At the PBE level, Hf2CoCu (space group Fm-3m) shows a volume of 16.4 Å³/atom. At the r2SCAN+U level, monoclinic CrV<sub>2</sub>SbO<sub>8</sub> (space group #12) shows a formation energy of -2.23 eV/atom. At the r2SCAN level, Cs2NaYbBr6 (space group Fm-3m) shows a density of 4.36 g/cm³, an energy above competing phases of -14 meV/atom and a cohesive energy of 3.24 eV/atom. According to PBE, tetragonal RbGd<sub>2</sub>AuO<sub>5</sub> (space group #127) has a density of 8.33 g/cm³, an energy above competing phases of 85 meV/atom and a cohesive energy of 5.18 eV/atom. At the r2SCAN level, rhombohedral Cs<sub>3</sub>YF<sub>6</sub> (space group #148) shows a density of 4.18 g/cm³ and a cohesive energy of 4.71 eV/atom. According to r2SCAN, orthorhombic SrCaF<sub>4</sub> (space group #62) has a magnetic moment of 0.00 μB/atom. At the PBE level, cubic LaZn<sub>2</sub> (space group #227) shows a magnetic moment of 0.00 μB/atom. According to r2SCAN, tetragonal Cu<sub>2</sub>Fe<sub>5</sub>S<sub>8</sub> (space group #111) has a computed least direct gap of 0.45 eV. According to optB86b-vdW, orthorhombic Pb<sub>3</sub>IF<sub>5</sub> (space group #38) has a formation energy of -2.14 eV/atom. According to HSEsol, Au3InCl6 (space group R-3) has a computed band gap of 2.73 eV. At the r2SCAN+rVV10 level, orthorhombic Na<sub>3</sub>Ga<sub>2</sub>Bi<sub>3</sub> (space group #63) shows a density of 6.06 g/cm³, an energy above competing phases of 54 meV/atom, a cohesive energy of 2.39 eV/atom and a states at Fermi level of 0.167 per eV per atom. At the r2SCAN level, hexagonal LiCo<sub>6</sub>P<sub>4</sub> (space group #187) shows a density of 6.68 g/cm³, a cohesive energy of 4.51 eV/atom and a states at Fermi level of 0.33 per eV per atom. According to r2SCAN, rhombohedral Ni<sub>2</sub>BeSi<sub>2</sub>P (space group #160) has a volume of 12.2 Å³/atom. According to r2SCAN's bands with HSE06's correction to the gap (with spin-orbit coupling), monoclinic Cs<sub>2</sub>SrSn<sub>4</sub> (space group #11) (temperature: 300, doping: 20) has a computed band gap with spin-orbit coupling, negative for an overlap of 1.18 eV. At the r2SCAN+D4 level, tetradymite-type Sb<sub>2</sub>Te<sub>2</sub>Se shows a density of 6.13 g/cm³ and an energy above competing phases of -10 meV/atom. According to r2SCAN fit to orders, monoclinic Sr<sub>2</sub>GeTcO<sub>6</sub> (space group #13) (transition: Néel) has a mean-field Néel temperature by the fit to orders of 1315 K, a Curie-Weiss temperature by the fit to orders of -1622 K, a magnon bandwidth by the fit to orders of 253 meV and a magnon speed by the fit to orders of 94.2 km/s. At the HSE06 level, orthorhombic SrLuCuSe<sub>3</sub> (space group #63) shows a computed least direct gap of 2.16 eV. According to r2SCAN+U, monoclinic Na<sub>4</sub>BiNiO<sub>6</sub> (space group #5) has a computed band gap of 0.74 eV. At the r2SCAN level, tetragonal ScV<sub>2</sub>H<sub>7</sub> (space group #129) shows a formation energy of -0.36 eV/atom. At the r2SCAN level, cubic K<sub>2</sub>CoMnF<sub>6</sub> (space group #225) shows a formation energy of -2.81 eV/atom. Measurements on Ba5Sn3 (I4/mcm) find a volume of 42.66 Å³/atom (diffraction). At the r2SCAN level, Ba5Sn3 (space group I4/mcm) shows a volume of 44.1 Å³/atom. According to HSE06, orthorhombic Ac<sub>2</sub>SeS<sub>2</sub> (space group #62) has a computed band gap of 1.79 eV. At the r2SCAN+rVV10 level, trigonal CaAl<sub>2</sub>Si<sub>2</sub> (space group #164) shows a density of 2.39 g/cm³, an energy above competing phases of -63 meV/atom and a states at Fermi level of 0.10 per eV per atom. Experiment gives AgTaS3 (Cmcm) a volume of 18.39 Å³/atom (diffraction). According to rev-vdW-DF2, orthorhombic AgTaS<sub>3</sub> (space group #63) has a volume of 18.5 Å³/atom.